## InBr [Cmcm, orthorhombic]
PBE0 results
energy of formation: -0.7 eV per atom
experiment: formation enthalpy = -173.6 kJ/mol (298 K)

## alpha-AgGaO2 [R-3m]
rev-vdW-DF2 results
energy of formation: -1.3 eV per atom

## sillenite Bi12GeO20
RPBE results
energy of formation: -1.1 eV per atom

## chalcopyrite LiInTe2
revPBE+D3 results
energy of formation: -0.5 eV per atom

## GaF3 [R-3c, rhombohedral]
r2SCAN results
energy of formation: -2.9 eV per atom
experiment: formation enthalpy = -278 kcal/mol (single crystal, 298 K)

## LaCoGe3 [I4mm, tetragonal]
r²SCAN+D4 results
energy of formation: -0.6 eV per atom

## alpha-Al2O3 [R-3c, rhombohedral]
optB88-vdW results
energy of formation: -3.3 eV per atom
experiment: formation enthalpy = -1669.8 kJ/mol (α, 298 K)

## cubic Laves phase YRh2
optB86b-vdW results
energy of formation: -0.8 eV per atom
experiment: formation enthalpy = -196.2 kJ/mol, or -0.6778 eV/atom (powder, direct synthesis calorimetry at 1473 K)

## pyrite-type SiAs2
PBE results
energy of formation: 0.0 eV per atom
experiment: SiAs2 (Pbam): formation enthalpy = -11.1 kJ/mol (298 K, direct synthesis drop calorimetry)

## α-Bi2O2(SeO3) [Aem2]
PBE0 results
energy of formation: -1.1 eV per atom
experiment: formation enthalpy = -959.49 kJ/mol (298.15 K, determinations scatter widely, none recommended, calorimetry)

## chalcopyrite AgAlSe2
MS2 results
energy of formation: -0.6 eV per atom

## L21 Ni2TiSn
rVV10 results
energy of formation: -0.4 eV per atom
experiment: formation enthalpy = -187 kJ/mol (298 K, direct reaction calorimetry)

## Pd2ZrGa [Fm-3m, cubic]
PBEsol results
energy of formation: -0.8 eV per atom

## orthorhombic BaCO3 [Pnma, orthorhombic]
vdW-DF-cx results
energy of formation: -2.4 eV per atom
experiment: formation enthalpy = -1219 kJ/mol (witherite, 298 K)

## full-Heusler Co2MnGe
MS2 results
energy of formation: -0.4 eV per atom
experiment: formation enthalpy = -126.4 kJ/mol, or -0.3275 eV/atom (powder, 298 K, high-temperature direct synthesis calorimetry)

## Sr2SnSe5 [P21212, orthorhombic]
r²SCANh results
energy of formation: -1.4 eV per atom

## cotunnite-type CaH2 [Pnma]
PBE results
energy of formation: -0.6 eV per atom
experiment: formation enthalpy = -192.5 kJ/mol (298 K)

## RbAuI3 [C2/m, monoclinic]
revPBE results
remark: it relaxed far from the starting structure
energy of formation: -0.7 eV per atom

## kagome CsTi3Bi5
LAK results
energy of formation: -0.3 eV per atom

## V2GeC MAX phase
r2SCAN results
energy of formation: -0.5 eV per atom

## Ag2Nb(S2)(P2S6) [Pnma, orthorhombic]
SCAN results
energy of formation: -0.5 eV per atom

## ScOs2 [P63/mmc]
BLYP results
energy of formation: -0.5 eV per atom

## spinel CdCr2O4 [Fd-3m]
r²SCAN+rVV10 results
energy of formation: -2.2 eV per atom

## A15 Nb3Ge [Pm-3n, cubic]
vdW-DF-cx results
energy of formation: -0.3 eV per atom

## AlB2-type LuB2 [P6/mmm]
PBE0 results
energy of formation: -0.7 eV per atom

## Hg3AsS4Br [P63mc, hexagonal]
MS2 results
energy of formation: -0.2 eV per atom

## xenotime-type LuPO4
LAK results
energy of formation: -3.3 eV per atom
experiment: formation enthalpy = -1956 kJ/mol, or -3.378 eV/atom (powder, 298.15 K, oxide-melt solution calorimetry)

## spinel ZnCr2Se4
revPBE results
energy of formation: -0.6 eV per atom

## CeCu2Si2 [I4/mmm, tetragonal]
PBEsol results
energy of formation: -0.6 eV per atom

## GaP
r²SCAN+rVV10 results
energy of formation: -0.5 eV per atom
experiment: formation enthalpy = -102 kJ/mol (cubic)

## AuCu3-type UAl3
revTPSS results
energy of formation: -0.1 eV per atom
experiment: formation enthalpy = -108 kJ/mol (L12, 298 K)

## NiSO4 [Cmcm, orthorhombic]
r2SCAN results
energy of formation: -1.4 eV per atom
experiment: formation enthalpy = -213.6 kcal/mol (298 K, dissociation pressure)